Simulation summary

With HSE06, we obtain for MgSnAsP (Cc) an average volume per atom of 26 Å3/atom.

With r2SCAN, we obtain for MgGe(BO₃)₂ (R3̄) an average volume per atom of 9 Å3/atom.

Calculations on Pb₃Sn (P4̄m2) with r2SCAN yield an average volume per atom of 40 Å3/atom.

Calculations on dinickel boride (Ni₂B) (Pnma) with r2SCAN yield an average volume per atom of 9 Å3/atom. Experimentally, Ni2B (I4/mcm) has a volume of 8.82 Å³/atom (diffraction).

Calculations on Ba₄OF₆ (P4₂/nmc) with r2SCAN yield an average volume per atom of 22 Å3/atom.

With r2SCAN+rVV10, we obtain for Rb₂PtS₂ (Immm) an average volume per atom of 26 Å3/atom. In experiments on it, the volume is 26.33 Å³/atom (diffraction).

With r2SCAN, we obtain for ScTi₂Cu₄ (I4/mmm) an average volume per atom of 14 Å3/atom.

With r2SCAN, we obtain for Ba3MgSi8 (R32) an average volume per atom of 24 Å3/atom.

Calculations on In₄SbAs₃ (P4̄3m) with r2SCAN+rVV10 yield an average volume per atom of 30 Å3/atom.

Calculations on CaLaFeMoO₆ (P2₁) with r2SCAN+U yield an average volume per atom of 12 Å3/atom.

With r2SCAN, we obtain for BaAg₄Ga₂ (Cmmm) an average volume per atom of 22 Å3/atom.

Calculations on Sn(SCN)2 (P-1) with r2SCAN+rVV10 yield an average volume per atom of 19 Å3/atom. In the lab, it shows a volume of 19.85 Å³/atom (diffraction).

Calculations on Bi3S4 (R-3m) with optB86b-vdW yield an average volume per atom of 26 Å3/atom.

With r2SCAN, we obtain for SrAuO₂ (C2/m) an average volume per atom of 16 Å3/atom.

Calculations on YCdPb (P6̄2m) with r2SCAN yield an average volume per atom of 27 Å3/atom.

With r2SCAN, we obtain for ZrTiC (C2/m) an average volume per atom of 15 Å3/atom.

Calculations on ZnCo₃Fe₈O₁₆ (P1) with r2SCAN+U yield an average volume per atom of 11 Å3/atom.

With r2SCAN+rVV10, we obtain for Cu₂Ga₂Te₃Se (C2) an average volume per atom of 25 Å3/atom.

Calculations on Nb₃S₂ (I4/mmm) with optB86b-vdW yield an average volume per atom of 17 Å3/atom.

Calculations on Rb₄Au₇Sn₂ (R3̄m) with r2SCAN yield an average volume per atom of 30 Å3/atom. In experiments on it, the volume is 29.88 Å³/atom (diffraction).

With r2SCAN, we obtain for TiV₂C₂ (R3̄m) an average volume per atom of 11 Å3/atom.

With r2SCAN0, we obtain for Ba3Zr2O7 (I4/mmm) an average volume per atom of 16 Å3/atom.

With r2SCAN, we obtain for Ag₂Au₃Ga (C2/c) an average volume per atom of 17 Å3/atom.

With r2SCAN, we obtain for YZr₄N₄ (C2/m) an average volume per atom of 14 Å3/atom.